face-centered cubic palladium, +1.2% uniaxial strain along [110] by DFT (PBEsol) => calculated E_gap 0.00 eV [measured: unstrained Pd (Fm-3m): band gap 0 eV (a metal, no gap)]
CoW2Ta3 (space group P4/mmm, no. 123) by DFT (PBEsol) => lowest Γ-point phonon frequency excluding acoustic modes (imaginary reported as negative) 68.63 cm-1
NbTa2Si2 (space group P4/mbm, no. 127) by r2SCAN meta-GGA => formation enthalpy -0.62 eV/atom
ordered Cs0.5K0.5O (space group C2/c, no. 15) by DFT (PBEsol) => static dielectric constant κ 8.6
ordered Hf0.5Zr0.5O2 (space group Cmmm, no. 65), at 9 GPa by r2SCAN meta-GGA (remark: without LO-TO splitting) => highest phonon wavenumber at q = 0 (without LO–TO splitting) 841 cm-1
ZnNbTa (space group P4/nmm, no. 129) by HSE12 => volume per atom 17.2 Å³ per atom
Ta3C2Si (space group P63/mmc) by vdW-DF2 => volume per atom 13.7 Å³ per atom
ordered Si0.25Ge0.75O2 (space group P2/m, no. 10) by TPSSh => calculated E_gap 3.68 eV
MgPbHg2S4 (space group I-42m) by r2SCAN meta-GGA => m_e* 0.36 m_e
ZrZn (space group P-3m1, no. 164) by LAK => volume per atom 21.1 Å³ per atom [measured: ZrZn (Pm-3m): volume 18.56 Å³/atom (diffraction)]
vanadium diselenide (VSe2) (space group P4_2/mnm, no. 136) by DFT-LDA => volume per atom 19.7 Å³ per atom
ordered In0.8Al0.2As (space group I-4m2, no. 119) by GAM => formation enthalpy -0.05 eV/atom
AlIrCoTi (space group Pmmm, no. 47), on the lattice of TiCoNiAl by r2SCAN meta-GGA => DOS within ~0.2 eV of E_F 0.313 states/eV per atom, mean Fermi velocity ⟨v_F⟩ 4.484 10⁵ m/s, spin polarization near the Fermi level 82.33 %, maximum site-projected spin moment 1.159 μB
AuYSe2 (space group C2/m, no. 12) by HSE06 hybrid DFT => formation enthalpy -1.36 eV/atom
InCuScY (space group F-43m, no. 216) by DFT (PBEsol) => calculated E_gap 0.00 eV
GaNi8 (space group I4/mmm, no. 139) by PET-OMat-S (machine-learned potential) => formation enthalpy -0.11 eV/atom